DFT-PBEsol run on Cu2SnSiH12 (P-1) finished: calculated VBM–CBM gap = 0.00 eV
DFT-HSE06 run on cobalt palladium silicide (CoPdSi4) (R-3m) finished: calculated VBM–CBM gap = 0.00 eV
DFT-HSE06 run on L12 FePd3, [110] axis strained uniaxially by -1.6% finished: calculated VBM–CBM gap = 0.00 eV [measured: unstrained FePd3 (Pm-3m): band gap = 0 eV (a metal, no gap)]
DFT-HSE06 run on intermetallic ZrV5Cr2 (I4/mmm) finished: calculated VBM–CBM gap = 0.00 eV
HSE12 run on MnFeCo3PtNi2 (P2/m), +3.6% biaxial strain in the (001) plane, other dimensions held finished: calculated VBM–CBM gap = 0.00 eV
BEEF-vdW run on manganese palladium nitride (Mn7PdN2) (P4/mmm) (remark: not the ground state; doubtful) finished: calculated VBM–CBM gap = 0.00 eV
DFT-r2SCAN run on intermetallic Mn3Sn (P63/mmc), P = 4 GPa finished: calculated VBM–CBM gap = 0.00 eV
DFT-r2SCAN run on intermetallic FeCoNi5 (R3m) finished: calculated VBM–CBM gap = 0.00 eV
MS2 run on intermetallic RuCu2Al4 (Cmmm) finished: calculated VBM–CBM gap = 0.00 eV
DFT-HSE06 run on In4NAs3 (Pmm2), +1.5% biaxial strain in (001), no Poisson relaxation finished: calculated VBM–CBM gap = 0.00 eV
mBEEF run on ordered Mg0.75Hg0.25Se (Pmm2) finished: calculated VBM–CBM gap = 1.90 eV
DFT-HSE06 run on Cs5CoSeO2 (P4/mmm) finished: calculated VBM–CBM gap = 1.88 eV
MN12-SX run on Ga7AlTeSe7 (P3m1), P = 4 GPa finished: calculated VBM–CBM gap = 1.19 eV
DFT-HSE06 run on intermetallic Cr2Pd2AgAu3 (Fmmm) finished: calculated VBM–CBM gap = 0.00 eV
r²SCAN0 run on W2Mo2S2Te5Se (Cm) finished: calculated VBM–CBM gap = 2.09 eV
DFT-PBEsol run on molybdenum tungsten germanide (Mo2WGe2) (P4/mbm) finished: calculated VBM–CBM gap = 0.00 eV
mBJ run on Ga7As4Sb3 (R3) finished: calculated VBM–CBM gap = 1.09 eV
HSE06+D3(BJ) run on SnIn6Te10 (R-3m), on the lattice of SnSb6Te10 finished: calculated VBM–CBM gap = 0.00 eV
evGW0@r²SCAN run on HP1-SiS2, applied [010]–[100] shear of +2.4% finished: calculated VBM–CBM gap = 5.16 eV
DFT-HSE06 run on intermetallic Ag2Zn3In3 (R32), in the unit cell of Ag2Zn3Al3 finished: calculated VBM–CBM gap = 0.00 eV
HISS run on intermetallic Co7Ni5 (Pmm2), [001] axis strained uniaxially by +3% finished: calculated VBM–CBM gap = 0.00 eV
DFT-r2SCAN run on MgMoN2 (P63/mmc), +3% shear strain between [11-20] and [0001] finished: calculated VBM–CBM gap = 0.84 eV
PBEsol+DMFT run on BaSrRu2O6 (P63/mmc) finished: calculated VBM–CBM gap = 0.00 eV
DFT-HSE06 run on Si (P43212) finished: calculated VBM–CBM gap = 1.71 eV [measured: Si (cubic, Fd-3m): band gap = 1.12 eV (298 K)]
DFT-r2SCAN run on RbAlAsH (P63mc) finished: calculated VBM–CBM gap = 2.37 eV
DFT-HSE06 run on gadolinium gold silicide (GdAu6Si2) (P4/mmm) finished: calculated VBM–CBM gap = 0.00 eV
DFT-PBEsol run on Sc2FeZn4Ge2 (I4/mmm), spins alternating (110) planes finished: calculated VBM–CBM gap = 0.00 eV
DFT (LDA) run on NiAs-type TiTe finished: calculated VBM–CBM gap = 0.00 eV
DFT-HSE06 run on SnPSe (Pnna) finished: calculated VBM–CBM gap = 1.91 eV
HSEsol+SOC run on Ni2Pd2Au3In2 (P1), Cm order finished: calculated VBM–CBM gap = 0.00 eV
DFT (LDA) run on nickel silicide (Ni2Si) (Pnma), ε_biax = -1.5% in the (100) plane finished: calculated VBM–CBM gap = 0.00 eV [measured: unstrained Ni2Si (Pnma): band gap = 0 eV (metallic, no gap)]
DFT-PBEsol run on CuBS2 (I-42d), applied [110]–[001] shear of +3.38% finished: calculated VBM–CBM gap = 1.59 eV [measured: unstrained CuBS2 (I-42d): band gap = 3.61 eV (powder, UV-Vis diffuse reflectance)]